First-principles data

When α-PbO2-type SnO2 in Pbcn ((001)-plane biaxial strain: +2.4%) is calculated with HSE12, the theoretical smallest direct gap is 3.339 eV. Experiment gives SnO2 (Pbcn) a band gap of 3.74 eV (film, optical transmission). We ran hybrid DFT (HSE06) on tetragonal Ga3La2Sr in P4/mmm and found that its theoretical band gap is 0.0 eV. When orthorhombic Cu4TiMg in Cmmm is calculated with DFT (r2SCAN), the density is 6.806 g/cm³, the mean distance to the nearest neighbour is 2.568 Å, the lattice constant a is 4.412 Å, the lattice constant b is 8.152 Å, the lattice constant c is 4.428 Å and the mean distance from the Cu site to its 10 nearest neighbours is 2.615 Å. When tetragonal ZnFe2MnN in P4/mmm is calculated with DFT-PBEsol, the volume is 10 Å³/atom. We ran hybrid DFT (HSE06) on tetragonal ordered Mg0.5Cd0.5Sc in P4/mmm (at the lattice parameters of MgSc2In) and found that its theoretical band gap is 0.0 eV. When rhombohedral ScK3Cl6 in R-3 ([0001] axis strained uniaxially by +2.4%) is calculated with hybrid DFT (HSE06), the mean transverse strain is -0.567 %. When Nb5Ru in P4/mmm (+1.6% uniaxial strain along [100]) is calculated with DFT (r2SCAN) (remark: without LO-TO splitting), the top optical phonon is 247 cm-1. When triclinic ordered In0.5Ga0.5SeI in P1 is calculated with GW (G0W0 from r2SCAN), the theoretical band gap is 2.7 eV.